Calculated properties

K2SbNbO6 (P4/mmm), W substituting for Nb, 1 in 4 / GGA-PBEsol / lattice parameter along the a axis: 3.992 Å / c lattice constant: 7.991 Å / average distance from the dopant site to its 6 nearest neighbors: 1.936 Å / relative change in volume per atom: 0.871 %
Ni2KSe2 (I4/mmm, tetragonal) / r²SCAN / lattice parameter along the a axis: 3.917 Å / c lattice constant: 12.99 Å / calculated density: 5.240 g/cm^3 / avg. NN distance rNN: 2.562 Å / shortest nearest-neighbor distance: 2.358 Å; vs expt.: a = 3.91, c = 13.414 Å (tetragonal ThCr2Si2-type, powder, diffraction)
BaSrTi2O6 (BST 50/50) (I4mm, tetragonal) / GGA-PBEsol / lattice parameter along the a axis: 5.557 Å / c lattice constant: 7.955 Å
ZnMg2O3 (I4/mmm, tetragonal), (001) biaxial strain, ε∥ = +0.75% / GGA-PBEsol / lattice parameter along the a axis: 3.019 Å / c lattice constant: 12.60 Å